Within revTPSS, AlTeS (P21/c) is found to have a V/N of 22.7 Å3/atom.

Within r²SCAN, Cr2Ta5 (R-3m) (at the lattice parameters of Ta5Mo2) is found to have a density of states within about 0.2 eV of the Fermi energy of 1.065 states/eV per atom.

Ni3Pt4Co2Fe3 (P2/m) was studied in EAM (force field), where its V/N equals 12.1 Å3/atom.

Within MACE-MPA-0 (machine-learned potential), CsSc5S8 (C2/m) is found to have a V/N of 23.4 Å3/atom.

LaFCl2 (R3m) (at 4 GPa) was studied in HSE06+D3 (remark: doubtful: two programs disagree under rev-vdW-DF2), where its calculated energy gap equals 5.51 eV.

GeSi5 (P2/c) ((001) biaxial strain, ε = +1%) was studied in HSE, where its cell parameter a equals 5.530 Å, its lattice parameter b equals 5.530 Å, its unit-cell parameter c equals 8.609 Å, its calculated density equals 2.838 g/cc, its average nearest-neighbor distance equals 2.373 Å and its shortest center-to-vertex distance in the Ge coordination polyhedron equals 2.405 Å.

Within r²SCAN, ZrPd8 (I4/mmm) (at 2 GPa) is found to have a density of states within about 0.2 eV of the Fermi energy of 0.875 states/eV per atom.

HfBa2OS3 (Immm) ((001) biaxial strain, ε = -0.5%) was studied in GW (G0W0 from r2SCAN), where its calculated energy gap equals 3.05 eV.

Within r2SCAN+rVV10, Ti2SnPtS8 (P3m1) (-2.4% biaxial strain in the (0001) plane, other dimensions held) is found to have an average nearest-neighbor distance of 2.430 Å, a shortest center-to-vertex distance in the Pt coordination polyhedron of 2.365 Å and a longest Pt bond length in the first coordination shell of 2.367 Å.

Within AM05, D022 NbPd3 (I4/mmm) (at 8 GPa) is found to have a V/N of 14.4 Å3/atom. When NbPd3 (I4/mmm) at ambient pressure is measured, the volume is 14.90 Å³/atom (diffraction).

Al4Rh2Mn (R-3m) was studied in PET-OMat-S (machine-learned potential), where its polycrystalline shear modulus in the Voigt-Reuss-Hill approximation equals 66.30 GPa, its Young's modulus E in the Hill approximation equals 171.8 GPa, its elastic stiffness constant C11 equals 253.9 GPa, its elastic stiffness constant C12 equals 111.3 GPa, its elastic stiffness constant C13 equals 75.28 GPa and its elastic stiffness constant C33 equals 237.1 GPa.

SnCd2GeP4 (P1) was studied in PBEsol+D3(BJ) (remark: doubtful: it includes the strain energy of another functional's geometry), where its formation enthalpy equals 0.00 eV atom⁻¹.